At the r²SCANh level, orthorhombic GeS₂ (Fdd2, no. 43) shows a theoretical energy band gap of 3.54 eV. In experiments on GeS2 (amorphous), the optical gap is 3.2 eV (298 K, approximate). At the optB88-vdW level, CsGdTe₃Zn (Cmcm, no. 63) shows a theoretical energy band gap of 0.86 eV. When it is measured, the band gap is 2.12 eV (orthorhombic, approximate). According to B3LYP, BrLaO (P4/nmm, no. 129) (remark: it relaxed far from the starting structure) has a theoretical energy band gap of 6.07 eV. As measured, it has a band gap of 5.35 eV (powder, diffuse reflectance). According to G₀W₀@HSE06, LiPZn (F-43m, no. 216) (r2SCAN-optimized structure) has a theoretical energy band gap of 2.27 eV. In the lab, LiPZn (F-43m) shows a band gap of 2.04 eV (direct).